At the HSE level, YGaI$_2$Cl$_2$ in P$\bar{1}$ (under biaxial strain of -1% in the (001) plane) shows a calculated direct gap E$_g$,dir of 2.459 eV and an orientationally averaged effective hole mass (harmonic average) of 0.744 mₑ.

According to PBEsol+D3(BJ), ordered AlAs$_{0.5}$Sb$_{0.5}$ in Aem2 has a calculated direct gap E$_g$,dir of 0.991 eV.

According to B3LYP, BaSr$_2$Mg$_3$O$_6$ in C2 has a calculated direct gap E$_g$,dir of 5.242 eV.

Experiment gives unstrained SiO2 (P42/mnm) an optical gap of 8.75 eV (single crystal, 290 K, optical absorption threshold). According to DD-RSH-CAM, SiO$_2$ in I4$_1$/amd (uniaxial strain ∥ [100]: -0.5%) has a calculated direct gap E$_g$,dir of 11.84 eV.

At the EV93 level, BaAg$_2$SiTeS$_2$Se in P1 shows a calculated direct gap E$_g$,dir of 0.963 eV.

At the HSEsol level, Al$_2$InGa$_5$As$_7$Sb in Pm (uniaxial strain ∥ [001]: -0.5%) shows a calculated direct gap E$_g$,dir of 0.375 eV.

As measured, Ga0.8Al0.2As (alloy, F-43m) has a band gap of 1.7 eV (film, host layers of quantum well solar cell). According to GGA-PBEsol, ordered Ga$_{0.8}$Al$_{0.2}$As in I$\bar{4}$ (+1.5% equibiaxial strain in (001), other strain components zero) has a calculated direct gap E$_g$,dir of 0.421 eV.

At the GW (G0W0@HSE06) level, CdZrSi$_2$O$_7$ in C2 (uniaxial strain ∥ [100]: -1.5%) shows a calculated direct gap E$_g$,dir of 6.582 eV.

According to HSE, Ge$_6$SSe$_4$Te in P3m1 has a calculated direct gap E$_g$,dir of 0.908 eV.

According to HSE06+D3, C$_7$H$_8$S in P2$_1$ has a calculated direct gap E$_g$,dir of 4.816 eV and an orientationally averaged effective hole mass (harmonic average) of 5.661 mₑ.

Experimentally, TiO2 (P42/mnm) has a smallest direct gap of 3.2 eV (rutile). At the HSE level, rutile TiO$_2$ shows a calculated direct gap E$_g$,dir of 3.420 eV and an E − E(Pbcn) of 1.64 meV atom⁻¹.

According to DD-r2SCANH, CsPF4 in C2 has a calculated direct gap E$_g$,dir of 8.896 eV.